Calculated properties

Ti4AlSiN2 (Pmmn) / r²SCAN / enthalpy of formation: -1.30 eV atom⁻¹
orthorhombic AlFeMgO₄ (Imma) / r2SCAN+U / enthalpy of formation: -2.69 eV atom⁻¹
tetragonal ZnSi₂CN₂ (I-4m2) / r²SCAN / enthalpy of formation: -0.66 eV atom⁻¹
rhombohedral Zr₂ScYN₄ (R-3m) / r²SCAN / enthalpy of formation: -2.02 eV atom⁻¹
monoclinic bismuth nickel oxide (P2₁/m) / r2SCAN+U / enthalpy of formation: -1.18 eV atom⁻¹
karrooite (MgTi2O5) (Cmcm) / r2SCAN+rVV10 / enthalpy of formation: -3.34 eV atom⁻¹ [measured: formation enthalpy = -2509 kJ/mol (298 K, NIST-JANAF thermochemical tables)]
PtTe (P63mc) / r2SCAN+D4 / enthalpy of formation: -0.35 eV atom⁻¹
tetragonal Sc₃O₄ (I4/mmm) / r²SCAN / enthalpy of formation: -3.52 eV atom⁻¹
CdAlSiAs3 (I-42d) / HSEsol / enthalpy of formation: -0.31 eV atom⁻¹
orthorhombic TaLiCs₂O₄ (Cmc2₁) / r2SCANh / enthalpy of formation: -2.52 eV atom⁻¹
monoclinic Nb₄Li₂O₁₁ (Cc) / HSE06 / enthalpy of formation: -2.67 eV atom⁻¹
rhombohedral SrHfB₂O₆ (R-3) / r²SCAN / enthalpy of formation: -3.21 eV atom⁻¹